Calculated properties

Compound; Space group; System; Theory; V/N [Å3/atom]; experiment
ω-titanium; -; at 12 GPa; MEAM (force field); 16.2; Ti (P63/mmc) at ambient pressure: volume 17.66 Å³/atom (diffraction)
Ga3P2Sb; I-4m2; -; r2SCAN+rVV10; 22.7; -
AgCd; Pm-3m; at 1.5 GPa; WC; 17.8; AgCd (Pm-3m) at ambient pressure: volume 18.46 Å³/atom (diffraction)
beryllium (Be); P63/mmc; at 5 GPa; PBE+D3; 7.3; Be (P63/mmc) at ambient pressure: volume 8.11 Å³/atom (diffraction)
ZnTeO4; P2/c; -; DFT-r2SCAN; 11.2; -
zinc-blende InP; F-43m; at 2 GPa; DFT-PBEsol; 24.7; InP (F-43m) at ambient pressure: volume 25.41 Å³/atom (diffraction)
MoVTaP3; P-6; -; DFT-PBE; 14.6; -
3C-gallium phosphide; -; -1.2% biaxial strain in the (001) plane; PBE+D3(BJ); 20.3; unstrained GaP (F-43m): volume 20.24 Å³/atom (diffraction)
zincblende boron phosphide; -; at 8 GPa; DFT (LDA); 10.8; BP (F-43m) at ambient pressure: volume 11.68 Å³/atom (diffraction)
zinc-blende CdTe; F-43m; +0.75% biaxial strain in the (111) plane; DFT-PBEsol; 34.2; unstrained CdTe (F-43m): volume 34.01 Å³/atom (diffraction)
B2AsSb; P-4m2; -; PBEsol+D3(BJ); 15.2; -
Zr2CN; P4/nmm; 2 + 2 superlattice; DFT-PBEsol; 12.3; -
NaZnP; P4/nmm; -; PET-OMAD-S (machine-learned potential); 18.4; -
ordered Ta0.5Nb0.5N; P-6m2; -; DFT-r2SCAN; 10.8; -
B3 beryllium telluride; -; -; DFT-PBEsol; 22.1; -
In4P3As; I-42m; -; GFN1-xTB (tight binding); 26.9; -
rock-salt AgBr; Fm-3m; -; r2SCAN+D3(BJ); 23.7; volume 24.07 Å³/atom (diffraction)
epsilon-ZrH2; I4/mmm; at 5 GPa; DFT (LDA); 8.5; ZrH2 (I4/mmm) at ambient pressure: volume 9.13 Å³/atom (diffraction)
Ga; Cmce; -; PET-OMAD-S (machine-learned potential); 19.1; volume 19.47 Å³/atom (diffraction)
3C-silicon carbide; F-43m; at 15 GPa; GFN1-xTB (tight binding); 10.6; SiC (F-43m) at ambient pressure: volume 10.35 Å³/atom (diffraction)
rock-salt MgSe; Fm-3m; -; MACE-MPA-0+D3(BJ) (machine-learned potential); 19.9; -
zincblende zinc selenide; F-43m; -1% biaxial strain in the (111) plane; DFT-PBE; 23.3; unstrained ZnSe (F-43m): volume 22.55 Å³/atom (diffraction)
titanium trialuminide (TiAl3); Cmmm; -; PET-OMat-S (machine-learned potential); 16.3; -
potassium phosphide (K3P); Fm-3m; -; DFT-PBEsol; 30.3; -
CrB-type NbB; Cmcm; -; DFT-PBE; 11.5; volume 11.39 Å³/atom (diffraction)
cubic zinc sulfide; -; -; DFT (LDA); 18.7; volume 19.84 Å³/atom (diffraction)
osmium dioxide (OsO2); P42/mnm; -; PET-OMat-S (machine-learned potential); 11.0; volume 10.75 Å³/atom (diffraction)
w-boron nitride; P63mc; -1.6% biaxial strain in the (11-20) plane; DFT-PBEsol; 5.7; unstrained BN (F-43m): volume 5.91 Å³/atom (diffraction)
3C-germanium carbide; -; -; PBE+D3; 12.2; -
Ag; Fm-3m; -; AM05; 16.8; volume 16.87 Å³/atom (diffraction)
Ti2AlC MAX phase; P63/mmc; +2% biaxial strain in the (0001) plane; DFT-r2SCAN; 14.3; -
delta-titanium nitride; -; +2% uniaxial strain along [111]; SevenNet-l3i5 (machine-learned potential); 9.7; unstrained TiN (Fm-3m): volume 9.51 Å³/atom (diffraction)